{"compound": "ordered W0.5Mo0.5SSe", "space_group": "Pmc21, orthorhombic", "experiment": "W0.5Mo0.5SSe (alloy, P63/mmc): optical gap 1.74 eV (nanostructure, UV-Vis absorbance)", "method": "HSE06+D3(BJ)", "computed band gap [eV]": 1.4}
{"compound": "La4Ag3Cu", "space_group": "P4/mmm, tetragonal", "system": "(110) face, 5.2 Å film", "method": "DFT-HSE06", "average DOS within approximately ±0.2 eV of the Fermi level [states/eV per atom]": 1.056}
{"compound": "LaNi2O4", "space_group": "C2/c", "system": "Sr substituting for La, 1 in 4", "method": "r2SCAN+rVV10", "remark": "doubtful: it includes the strain energy of another functional's geometry", "ΔE_sub [eV]": 2.6}
{"compound": "InGa2Te3", "space_group": "C2/m", "system": "sheet, 2 layers", "method": "HSE06+D3", "E_vac − E_CBM [eV]": 3.5}
{"compound": "LuSc5Hf2N8", "space_group": "Immm, orthorhombic", "method": "PET-OMat-S (machine-learned potential)", "formation enthalpy [eV atom⁻¹]": -2.0}
{"compound": "KTlSe2", "space_group": "I4/mcm", "system": "(101) surface, 13.2 Å film", "method": "DFT-PBEsol", "E_vac − E_CBM [eV]": 3.7}
{"compound": "ZrPd5As", "space_group": "P4/mmm, tetragonal", "method": "DFT-HSE06", "average DOS within approximately ±0.4 eV of the Fermi level [states/eV per atom]": 0.283}
{"compound": "HfFeRhIn", "space_group": "F-43m, cubic", "system": "point defect V_Rh^{0}, 32-atom cell", "method": "PBEsol+DMFT", "max. long-lived d moment (PM state) [μ_B]": 0.872, "largest instantaneous d-shell moment m_inst [μ_B]": 1.903}
{"compound": "Ca3ScCoO6", "space_group": "R-3c", "system": "Mg substituting for Co, 1 in 4", "method": "DFT-PBEsol", "net μ_spin per cell [μ_B]": 1, "highest spin magnetic moment among all atomic sites [μ_B]": 0.278}
{"compound": "FePt4Pd", "system": "film with its surfaces parallel to the (101) planes, about 11 Å thick, with Co for the outermost Pt", "method": "DFT-r2SCAN", "computed band gap [eV]": 0.0}
{"compound": "Ni2InZn", "space_group": "I4/mmm", "method": "PBEsol+DMFT", "max. long-lived d moment (PM state) [μ_B]": 0.068, "largest instantaneous d-shell moment m_inst [μ_B]": 0.926, "quasiparticle mass enhancement": 1.308}
{"compound": "ordered BaGa1.5Al0.5", "space_group": "Fmmm, orthorhombic", "system": "point defect V_Ba^{0} (next to 2 Al and 10 Ga), 24-atom cell, from the pure elements", "method": "MS1", "remark": "doubtful: it includes the strain energy of another functional's geometry", "energy of formation [eV]": 3.0}
{"compound": "NbAu2Ag", "system": "film with its surfaces parallel to the (110) planes, about 8 Å thick, with Zn for the outermost Ag", "method": "DFT-PBEsol", "remark": "doubtful", "average DOS within approximately ±0.2 eV of the Fermi level [states/eV per atom]": 0.837}
{"compound": "CaMg2Zn9", "space_group": "C2/m", "system": "(100) surface, 8.5 Å film", "method": "optB88-vdW", "work function φ [eV]": 3.5}
{"compound": "CaPtAl", "space_group": "Pnma", "system": "(100) surface, 7.1 Å film", "method": "DFT-PBEsol", "surface formation energy [J m⁻²]": 1.3}
{"compound": "BN", "space_group": "P-6m2, hexagonal", "experiment": "optical gap 6.04 eV (deep-UV cryogenic micro-photoluminescence of the exciton)", "method": "r2SCAN+rVV10", "computed band gap [eV]": 4.9}
{"compound": "ordered MgSe0.5Te0.5", "space_group": "P3m1, trigonal", "system": "(11-20) face, 6.6 Å film", "method": "HISS", "ionization energy [eV]": 6.6}
{"compound": "In3GaAl3N7", "space_group": "Cm", "method": "DFT-r2SCAN", "electron effective mass [m₀]": 0.18}
{"compound": "Cs4CrTe4", "space_group": "I-42m, tetragonal", "system": "(110) face, 5.3 Å film", "method": "BEEF-vdW", "net spin moment [Bohr magnetons per atom]": 0.2}
{"compound": "PbPdF4", "space_group": "I4/mcm, tetragonal", "system": "point defect Fe_Pd, 1 in 4", "method": "PBEsol+DMFT", "max. long-lived d moment (PM state) [μ_B]": 3.904, "largest instantaneous d-shell moment m_inst [μ_B]": 3.917}
{"compound": "phenacite-type Ge3N4", "system": "point defect Ag_Ge, 16.7% Ag", "method": "DFT-r2SCAN", "cell parameter along the c axis [Å]": 3.090, "average distance from the dopant site to its 4 nearest neighbors [Å]": 2.069, "relative change in volume per atom [%]": 0.779}
{"compound": "Ti4Ir3", "space_group": "P63/m, hexagonal", "system": "point defect C_i^{0}, 28-atom cell, Ti-rich", "method": "DFT-HSE06", "remark": "doubtful: it includes the strain energy of another functional's geometry", "energy of formation [eV]": -1.1}
{"compound": "ordered Hf0.6Zr0.4Se2", "system": "point defect V_Se^{0} (site 3 of 5) in a sheet, 30-atom cell", "method": "DFT-r2SCAN", "work function φ [eV]": 4.8}
{"compound": "HfMoAs", "space_group": "P31m, trigonal", "system": "point defect Ge_As (9-fold site), 1 in 9", "method": "DFT-r2SCAN", "average DOS within approximately ±0.4 eV of the Fermi level [states/eV per atom]": 0.518}